First-principles data

Au₄SrNa in F4̄3m by DFT (r2SCAN) => formation energy -0.55 eV/atom
NaK₃P₂O₆F₂ in P3̄m1 by hybrid DFT (HSE06) => theoretical band gap 6.62 eV
spinel Al₂HgS₄ by r2SCAN, averaged at 300 K => mean hole mass 0.70 mₑ
BaPbSn2O6 in R3 by DFT (r2SCAN) => electron effective mass 0.54 m_e
VTlO₂F₂ in P2₁ by PBE0 => magnetic moment 0.00 μB/atom
HfNbWN5 in Cmc21 by DFT (r2SCAN) => theoretical band gap 1.18 eV
NbSe in P6̄m2 by r2SCAN+rVV10 => volume 17.7 Å³/atom
BeZnSi₂O₆ in R3̄ by r2SCAN+rVV10 => static dielectric constant 5.3
IrLa₂As in R3̄m by r2SCAN+rVV10 => volume 27.4 Å³/atom
Ag₂BaO₂ in P3̄m1 by r2SCAN+rVV10 => formation energy -1.03 eV/atom
AgNbO3 in P4mm by hybrid DFT (HSE06) => theoretical least direct gap 3.14 eV [measured: AgNbO3 (Pbcm): band gap = 2.8 eV (polycrystal, UV-vis absorption)]
Li₇Ge₂ in Cmmm by DFT (r2SCAN) => width of the hyperbolic range of photon energy 0.44 eV, chroma C* 6, lightness L* 77, redness a* -4, yellowness b* 4, least plasma energy over polarisations 1.21 eV
sulvanite NbCu₃S₄ in P4̄3m, temperature: 600, bands: hse06, doping: 21 by Boltzmann transport at a constant relaxation time (r2SCAN's bands fitted to HSE06's, with spin-orbit coupling) => Seebeck coefficient with 10²¹ holes per cm³ at 600 K from the bands alone 122 μV/K, conductivity mass with 10²¹ holes per cm³ at 600 K 1.11 mₑ, complexity factor with 10²¹ holes per cm³ at 600 K 3.0, peak power factor with holes at 600 K for 10 fs 38.9 μW/(cm K²), peak power factor with holes at 600 K for 10 fs along the best axis 38.9 μW/(cm K²), ratio of the best axis's peak power factor with holes at 600 K to the worst axis's at that doping 1.0
NaCoC₂O₆ in P3̄1c by DFT (r2SCAN) => volume 9.7 Å³/atom
CuPSe₃ in P3̄1m by DFT (PBEsol) => volume 21.3 Å³/atom
Rb2Tl2TiO4 in P21/c by r2SCAN+rVV10 => magnetic moment 0.00 μB/atom
SrCaSn in Pnma by r2SCAN+rVV10 => theoretical band gap 0.55 eV
ReTaO₆ in R3 by DFT (PBEsol) => electronic permittivity 6.94, lowest optical vibration at Γ -14 cm⁻¹, highest vibration at Γ, with the longitudinal shift 1043 cm⁻¹
Rh₂S in Fm3̄m by linear response in PBEsol => electron-phonon coupling λ 0.99
PdCaN in P4/mmm by r2SCAN+rVV10 => formation energy -0.36 eV/atom
half-Heusler IrZrAs by PET-OMAD, Reuss's bound at 300 K (on a structure that the potential relaxed and DFT didn't) => Reuss bulk modulus at 300 K by a learned potential 163 GPa
Zn₂PbS₂ in P3m1, wavelength: 555, thickness: 200 by DFT (PBEsol) => least plasma energy over polarisations 0.09 eV, ratio of the second-greatest to the greatest of the three principal plasma energies 1, width of the clear window above the lowest plasmon 0.00 eV, reflectance at 555 nm 33 %, plasmonic quality −ε1/ε2 at 555 nm 0.00, lightness L* 65
Zr3TeSe in I4mm by DFT (r2SCAN) => density 6.61 g/cm³, cohesive energy 5.39 eV/atom, states at Fermi level 0.345 per eV per atom
Li₂B₃N₃Br₂ in P321 by hybrid DFT (HSE06) => theoretical band gap 5.05 eV